Computed values

According to LDA, SnSi2O6 (C222) has a volume of 16 Å³/atom.
At the BLYP level, a freestanding sheet of Sc2Se2Te (ε_biax = -0.75% in plane) (remark: doubtful) shows an ionisation energy of 5.2 eV.
According to PET-OMAD-S (machine-learned potential), Al5PAs4 (No. 160) (biaxial ε_∥ = +3%, (0001) plane) has a strain energy of 18.41 meV atom⁻¹ and a ⟨σ_∥⟩ (tension positive) of 4.218 GPa.
According to PBEsol, In5AlP4As2 (No. 8) (biaxial ε_∥ = +1%, (001) plane) has a reciprocal of the direction-averaged inverse hole effective mass of 0.098 m_0, a strain energy of 2.100 meV atom⁻¹ and a ⟨σ_∥⟩ (tension positive) of 1.325 GPa.
At the LDA level, a freestanding sheet of Ge2SeTe (ΔL/L_0 = +2% along the in-plane direction orthogonal to a shortest lattice vector, other dimensions clamped) shows an ionisation energy of 4.6 eV.
According to LDA, rock-salt AgF (No. 225) (remark: doubtful) has a density of states N(E) averaged over approximately E_F ± 0.2 eV of 0.255 states/eV per atom.
At the PBEsol level, ZrGeO4 (No. 65) (+3% axial strain in the [100] direction) shows a volume of 11 Å³/atom. In experiments on unstrained ZrGeO4 (I41/a), the volume is 10.41 Å³/atom (diffraction).
According to PBE+U, EuPdSb (Pnma) has a net magnetization of 0.0 Bohr magnetons per atom.
According to PBEsol, RuNiGeSi (No. 11) (remark: doubtful: it includes the strain energy of another functional's geometry) has an E_f of -0.4 eV atom⁻¹.
At the EAM (force field) level, CoPt2Cu (No. 160) shows a lowest zone-centre optic mode frequency (negative when imaginary) of 60.50 cm^-1.
According to PBEsol, wurtzite GaAs (uniaxially strained by +1.5% along [0001], zero transverse strain) (remark: without LO-TO splitting) has a highest phonon wavenumber at q = 0 (without LO–TO splitting) of 265 cm^-1. When GaAs (P63mc) is measured, the highest zone-centre phonon is 267 cm⁻¹ (nanostructure, Raman scattering at room temperature).
According to MACE-MPA-0 (machine-learned potential), Hg2SSe (No. 166) has a volume of 23 Å³/atom.